First-principles data

crystal; space group; system; theory; result; measured
Na₈CaPd; Cmcm, no. 63; -; r2SCAN, from the optical spectrum; plasma energy of the free electrons 4.45 eV; -
MgCu₂Ga; P6₃/mmc, no. 194; -; r2SCAN; "root-mean-square Fermi velocity 10.79 10⁵ m/s; plasma frequency along a 7.80 eV; plasma frequency along b 7.80 eV; plasma frequency along c 5.55 eV"; -
MgCdSb2; P21/c; temperature: 600, bands: hse06, carriers: electrons, doping: 19; phonons at Γ and the response to a field (r2SCAN+rVV10); "static permittivity, as AMSET was given it 22.4; polar phonon's effective energy 15 meV"; -
Pd6PH2; P4/mmm; -; r2SCAN; formation energy -0.3 eV per atom; -
NaGeB₃; Pnnm, no. 58; temperature: 300; Boltzmann equation in r2SCAN; "mean lattice thermal conductivity at 300 K by the Boltzmann equation in r2SCAN 2.69 W/(m K); lattice thermal conductivity in r2SCAN at 300 K in the worst direction 1.80 W/(m K); ratio of the best direction's lattice thermal conductivity to the worst's at 300 K by the Boltzmann equation in r2SCAN 1.78; mean width of the phonons, as a share of their frequency, at 300 K by the Boltzmann equation in r2SCAN 5.75 %; share of the lattice thermal conductivity that is tunnelling between modes at 300 K by the Boltzmann equation in r2SCAN 11.22 %"; -
BiFeO3; Pnma; temperature: 300; Boltzmann equation in PET-OMat, on a structure that the potential relaxed and DFT didn't; "mean lattice thermal conductivity at 300 K by the Boltzmann equation in a learned potential 2.32 W/(m K); mean lattice thermal conductivity with one isotope of each element at 300 K by the Boltzmann equation in a learned potential 2.32 W/(m K); mean width of the phonons, as a share of their frequency, at 300 K by the Boltzmann equation in a learned potential 4.46 %; share of the lattice thermal conductivity that is tunnelling between modes at 300 K by the Boltzmann equation in a learned potential 30.02 %; share of the heat-carrying phonons' scattering that is by four-phonon collisions at 300 K by the Boltzmann equation in a learned potential 6.5 %; free path beyond which half of the heat is carried at 300 K by the Boltzmann equation in a learned potential 40.9 nm"; BiFeO3 (R3c): thermal conductivity = 2.17 W/(m K) (295 K, optothermal Raman thermometry)
In₂ZrS₄; Imma, no. 74; -; r2SCAN; volume 24 Å³ per atom; -
Ge4Si5O18; C2; -; r2SCAN, of the electrons alone, at long wavelengths; "birefringence 0.011; refractive index 1.619"; -
IrGe; Pnma, no. 62; -; r2SCAN; "ratio of the second-greatest to the greatest of the three principal plasma energies 0.78; share of sunlight that a flat surface absorbs 50 %; transmittance of daylight through a film 200 nm thick 0.00 %; plasmonic quality −ε1/ε2 at 555 nm 0.00; reflectance at 555 nm 45 %; contrast of the reflectance between polarisations at 555 nm 14 points"; -
NaGa₂(N₃)N₂; Cmc2₁, no. 36; start: r²SCAN; GW (G0W0@r2SCAN); calculated band gap 3.8 eV; -
LiNi₂Be (331) surface; Fm3̄m, no. 225; no spin; PBEsol; work function 3.7 eV; -
SrPtBi; F4̄3m, no. 216; -; r2SCAN; net magnetic moment 0.0 μB per atom; -
LiRu₂Si; Fm3̄m, no. 225; -; r2SCAN; volume 12 Å³ per atom; -
SrLaO₂; I4₁/amd, no. 141; -; r2SCAN; bulk modulus 114 GPa; -
Tl₃AlSi₂Te₆; P3̄1c, no. 163; temperature: 600, bands: hse06, carriers: electrons, doping: 19; r2SCAN's bands fitted to HSE06's (with spin-orbit coupling); band gap of the bands used, in HSE06 with spin-orbit coupling 1.06 eV; -
Ti₄P₃S; P6₃/mmc, no. 194; -; r2SCAN; formation energy -1.4 eV per atom; -